{"formula": "Ge2SbGaTe5", "sg": "P3m1", "case": "biaxially strained by -0.8% in the (0001) plane", "xc": "LDA", "average DOS within approximately ±0.2 eV of the Fermi level [states/eV per atom]": 0.316}
{"formula": "InTe", "sg": "C2/m", "case": "biaxially strained by -0.75% in the (001) plane", "xc": "PBE+D3(BJ)", "strain energy per atom [meV per atom]": 0.642, "average in-plane stress (σ_xx + σ_yy)/2 (tensile > 0) [GPa]": -0.443}
{"formula": "tetragonal PdO", "sg": "P42/mmc", "xc": "PBEsol", "lowest optical phonon frequency at Γ (imaginary shown as negative) [cm-1]": 154.4}
{"formula": "GaTe", "case": "sheet, +3% biaxial strain in its plane", "xc": "PBEsol", "⟨d_NN⟩ [Å]": 2.571, "out-of-plane distance between the outermost atoms [Å]": 4.876, "shortest center-to-vertex distance in the Ga coordination polyhedron [Å]": 2.443, "longest center-to-vertex distance in the Ga coordination polyhedron [Å]": 2.699}
{"formula": "ordered Ba0.5Sr0.5TiO3", "sg": "P4/mmm", "case": "biaxially strained by +2.4% in the (110) plane", "xc": "LDA", "calculated energy gap [eV]": 1.60, "observed": "Ba0.5Sr0.5TiO3 (alloy, Pm-3m): optical gap = 3.05 eV (film, spin-coated at 5500 rpm on Si(100), annealed 850 C, reflectance Tauc plot)"}
{"formula": "Au2InSnSb2", "sg": "R3m", "case": "+1.5% uniaxial strain along [0001]", "xc": "PET-OMAD-S (machine-learned potential)", "volume per atom [Å3/atom]": 25.0}
{"formula": "Sr2TiRuO6", "sg": "I4/m", "case": "-0.5% biaxial strain in the (100) plane", "xc": "PBE", "cell length c [Å]": 7.845, "crystal density [g/cm³]": 5.733, "⟨d_NN⟩ [Å]": 2.116, "ε_zz (z normal to the (100) plane) [%]": 0.409}
{"formula": "wurtzite GaN", "sg": "P63mc", "xc": "PBEsol", "Debye temperature Θ_D from the average sound velocity [K]": 615.8, "observed": "Debye temperature = 600 K (wurtzite)"}
{"formula": "B2 LaHg", "xc": "PBEsol", "average DOS within approximately ±0.2 eV of the Fermi level [states/eV per atom]": 1.385, "average band velocity magnitude at E_F [10⁵ m/s]": 3.488}
{"formula": "La2TaAsO8", "sg": "Cm", "case": "biaxially strained by -1% in the (001) plane", "xc": "CHGNet 0.3.0 (machine-learned potential)", "strain energy per atom [meV per atom]": 1.066, "average in-plane stress (σ_xx + σ_yy)/2 (tensile > 0) [GPa]": -1.325}
{"formula": "vacancy-ordered double perovskite Cs2TiCl6", "xc": "r2SCAN", "volume per atom [Å3/atom]": 30.5, "observed": "volume = 29.64 Å³/atom (diffraction)"}
{"formula": "MoSeTe", "sg": "P3m1", "case": "biaxially strained by +1.5% in the (0001) plane, cell otherwise fixed", "xc": "r2SCAN+rVV10", "calculated energy gap [eV]": 0.47}
{"formula": "ordered Cd0.5Hg0.5Te", "sg": "P-4m2", "xc": "PBEsol", "remark": "without LO-TO splitting", "maximum zone-center phonon frequency (no LO-TO splitting) [cm-1]": 148}
{"formula": "scheelite-type KTcO4", "sg": "I41/a", "case": "at 12 GPa", "xc": "MACE-MPA-0 (machine-learned potential)", "lowest optical phonon frequency at Γ (imaginary shown as negative) [cm-1]": 74.75}
{"formula": "AgBiO2", "sg": "R-3m", "xc": "r2SCAN+SOC", "volume per atom [Å3/atom]": 15.4}
{"formula": "rocksalt VC", "case": "pressure: 6 GPa", "xc": "GFN1-xTB (tight binding)", "volume per atom [Å3/atom]": 8.5, "observed": "VC (Fm-3m) at ambient pressure: volume = 9.14 Å³/atom (diffraction)"}
{"formula": "LaPb2TaO6", "sg": "C2/m", "xc": "PBEsol", "volume per atom [Å3/atom]": 15.3}
{"formula": "ordered KTa0.5Nb0.5O3", "sg": "Amm2", "case": "biaxially strained by -0.75% in the (001) plane", "xc": "PBEsol", "strain energy per atom [meV per atom]": 2.030, "average in-plane stress (σ_xx + σ_yy)/2 (tensile > 0) [GPa]": -3.167}
{"formula": "SiO2", "sg": "Fd-3m", "case": "uniaxial strain ∥ [001]: -1.2%", "xc": "non-SCC DFTB (tight binding)", "strain energy per atom [meV per atom]": 0.623, "applied uniaxial stress (σ > 0 for tension) [GPa]": -1.004}
{"formula": "KSn2AsBr2", "sg": "P-6m2", "xc": "PBEsol", "Hill shear modulus [GPa]": 12.93, "E_Hill [GPa]": 34.06, "elastic tensor component C11 [GPa]": 39.37, "elastic tensor component C12 [GPa]": 22.03, "elastic tensor component C13 [GPa]": 25.87, "elastic tensor component C33 [GPa]": 63.00}
{"formula": "TaW2", "sg": "Fmmm", "case": "biaxially strained by +2.4% in the (001) plane", "xc": "EAM (force field)", "remark": "without LO-TO splitting", "maximum zone-center phonon frequency (no LO-TO splitting) [cm-1]": 199}
{"formula": "ordered Ba0.5Sr0.5HfO3", "sg": "Fm-3m", "xc": "WC", "average electron effective mass [m₀]": 0.45}
{"formula": "Ti2Pt2AlP", "sg": "R3m", "xc": "PBEsol", "remark": "doubtful: it includes the strain energy of another functional's geometry", "enthalpy of formation [eV per atom]": -0.88}
{"formula": "Sr2Cu3O4Cl2", "sg": "I4/mmm", "xc": "PBEsol", "remark": "doubtful", "average DOS within approximately ±0.4 eV of the Fermi level [states/eV per atom]": 0.249, "maximum site-projected spin moment [μB]": 0.453, "observed": "ordered moment = 0.4 μB (single crystal, for Cu, 10 K, neutron diffraction)"}
{"formula": "β-TaNO", "sg": "P21/c", "case": "+2% uniaxial strain along [100]", "xc": "PBE", "remark": "doubtful", "harmonic mean of the directional hole effective masses [m₀]": 1.162}
{"formula": "ZrTi5N6", "sg": "C2/m", "case": "+1.2% uniaxial strain along [100]", "xc": "PET-OMat-S (machine-learned potential)", "volume per atom [Å3/atom]": 10.1}
{"formula": "ordered In0.5Ga0.5P", "sg": "P3m1", "case": "P3m1 ordering, 38% unlike pairs", "xc": "HSE06@PBE", "calculated energy gap [eV]": 1.52, "observed": "In0.5Ga0.5P (alloy, F-43m): band gap = 1.9 eV (298 K, direct, random alloy (disordered Ga/In))"}
{"formula": "HfSe2", "sg": "P42/nmc", "case": "pressure: 2 GPa", "xc": "revPBE", "calculated energy gap [eV]": 0.21, "observed": "HfSe2 (phase not stated) at ambient pressure: band gap = 1.13 eV (single crystal, 298 K, indirect, E perpendicular to c, optical transmission)"}
{"formula": "KBiHf2O6", "sg": "Pmm2", "case": "at 10 GPa", "xc": "PBEsol", "longest center-to-vertex distance in the K coordination polyhedron [Å]": 3.482, "relative change in volume ΔV/V_0 [%]": -5.742}
{"formula": "Li3In", "sg": "Fm-3m", "xc": "PBE", "elastic tensor component C44 [GPa]": 27.12, "ν_H": 0.259}
{"formula": "Mg3Bi2", "sg": "Pn-3m", "xc": "PBE", "enthalpy of formation [eV per atom]": -0.11, "observed": "Mg3Bi2 (P-3m1): formation enthalpy = -36.5 kcal/mol"}
{"formula": "ZrS2", "case": "2D sheet, +2% in-plane biaxial strain", "xc": "PBEsol", "lowest optical phonon frequency at Γ (imaginary shown as negative) [cm-1]": 153.4}